Ru$_2$PtNi (Cmmm) (+2.4% biaxial strain in the (100) plane, other dimensions held) was studied in HSE03, where its theoretical band gap equals 0.00 eV.
GaAl2As3 (I-4m2) (-1.2% biaxial strain in the (110) plane) was studied in r2SCAN, where its lattice constant a equals 4.014 Å, its lattice constant c equals 16.79 Å, its density equals 4.279 g/cm³, its mean distance to the nearest neighbour equals 2.445 Å, its shortest distance from Ga to its first shell of neighbours equals 2.449 Å and its longest distance from Ga to its first shell of neighbours equals 2.449 Å.
Mg$_5$S$_3$SeTe (Imm2) was studied in r2SCAN, where its lowest optical phonon at the zone centre (negative if imaginary) equals 50.36 cm⁻¹, its mean electronic relative permittivity equals 4.170 and its long-wavelength refractive index (mean over directions) equals 2.042.
Measurements on unstrained PoO2 (Fm-3m) find a volume of 14.93 Å³/atom (diffraction). PoO2 (Fm-3m) (+3% biaxial strain in the (001) plane) was studied in LDA+SOC, where its volume equals 13.9 Å³ per atom.
Within r2SCAN, CdBeSe$_2$ (Cm) is found to have a transverse speed of sound in a polycrystal of 2.342 km/s and an elastic Debye temperature of 276.6 K.
CoCu2In2 (P3m1) (at 16 GPa) was studied in HISS, where its density of states within about 0.2 eV of the Fermi level equals 0.247 states/eV per atom, its spin polarisation near the Fermi level equals -23.94 % and its largest spin moment on one atom equals 1.969 μB.
Within PBEsol, eta-Mn$_3$N$_2$ (I4/mmm) is found to have a volume of 9.2 Å³ per atom.
Within MACE-MPA-0 (machine-learned potential), AlCo$_2$Ni (P4/mmm) is found to have a volume of 11.3 Å³ per atom.
2H-WTe$_2$ (P6$_3$/mmc) (+2.4% biaxial strain in the (0001) plane) was studied in LDA, where its energy relative to the unstrained cell equals 13.80 meV/atom and its mean in-plane stress, positive in tension equals 3.707 GPa.
SrAl2PtPb (I4mm) was studied in r2SCAN+SOC, where its volume equals 22.8 Å³ per atom.
Within PET-OMat-S (machine-learned potential), InGa$_4$AlP$_6$ (P3m1) is found to have a lowest optical phonon at the zone centre (negative if imaginary) of 43.49 cm⁻¹.
Sc3TiIr4 (P4/mmm) was studied in AM05, where its density of states within about 0.2 eV of the Fermi level equals 0.448 states/eV per atom.
CaPb$_2$SnTe$_4$ (P2/m) was studied in PBEsol, where its energy of formation equals -0.66 eV per atom.
Measurements on CuYTe2 (low-temperature trigonal, P-3m1) find a band gap of 0.6 eV (ceramic). CuYTe$_2$ (I$\bar{4}$2d) was studied in HSE06, where its theoretical band gap equals 2.08 eV.
Ca$_2$Ag$_3$La (P4/mmm) (on the lattice of Ca2Mg3La) was studied in PBEsol, where its resistivity times mean free path, ρλ (along c) equals 16.76 10⁻¹⁶ Ω m².
Within AM05, In4PBiSb2 (Amm2) is found to have a theoretical band gap of 0.00 eV.
CdRhNiPb (F$\bar{4}$3m) was studied in PBEsol (remark: without LO-TO splitting), where its top optical phonon equals 165 cm⁻¹.
Within PBEsol, Sc$_2$Te (I4/mmm) is found to have a density of states within about 0.2 eV of the Fermi level of 0.931 states/eV per atom.
TiMoSi4 (C2/m) was studied in PBEsol, where its energy of formation equals -0.56 eV per atom.
Within HSE06, Y$_6$BiO$_{12}$ (R$\bar{3}$) is found to have an energy of formation of -3.05 eV per atom.
AuGeAs$_2$ (C2/m) (+3% biaxial strain in the (100) plane, other dimensions held) was studied in PBEsol, where its lowest optical phonon at the zone centre (negative if imaginary) equals 47.13 cm⁻¹.
HgTl2PbCl4 (C2/m) (-2% biaxial strain in the (100) plane) was studied in HSE06, where its theoretical band gap equals 2.39 eV.
FeAs$_2$O (Pmc2$_1$) (-1.2% uniaxial strain along [100]) was studied in r2SCAN+D3(BJ), where its theoretical band gap equals 0.58 eV.
Hg$_3$ZnTe$_4$ (I$\bar{4}$2m) was studied in PBEsol (remark: without LO-TO splitting), where its top optical phonon equals 173 cm⁻¹.
MgYAl$_4$ (P$\bar{3}$m1) was studied in vdW-DF3-opt2 (remark: doubtful: it includes the strain energy of another functional's geometry), where its energy of formation equals -0.29 eV per atom.
Within PBEsol, TiIr$_2$ (Cmmm) is found to have a lowest optical phonon at the zone centre (negative if imaginary) of 92.85 cm⁻¹.
In the lab, unstrained MoC (NaCl type, Fm-3m) shows a band gap of 0 eV (a metal, no gap). γ-MoC (P-6m2) (-2% biaxial strain in the (0001) plane) was studied in PBEsol, where its theoretical band gap equals 0.00 eV.
LaAuCu$_2$ (R3m) was studied in SevenNet-0 (machine-learned potential), where its bulk modulus equals 83 GPa.
Within LAK, AlGeO3 (P-31m) is found to have a mean electron mass of 0.44 electron masses.
TiCu$_2$Al (Fm$\bar{3}$m) was studied in HSE06, where its density of states within about 0.2 eV of the Fermi level equals 0.319 states/eV per atom and its mean Fermi velocity equals 6.748 10⁵ m/s.
PbCl$_2$F (I4/mmm) was studied in PBEsol (remark: doubtful: the cell and its end members may not have kept one structure), where its energy of mixing from PbF3 and PbCl3 in the Fm-3m structure equals -6.041 meV/atom.
GaAlNAs (P3m1) was studied in r2SCAN, where its lattice constant a equals 3.577 Å, its lattice constant c equals 11.73 Å, its density equals 4.743 g/cm³ and its mean distance to the nearest neighbour equals 2.074 Å.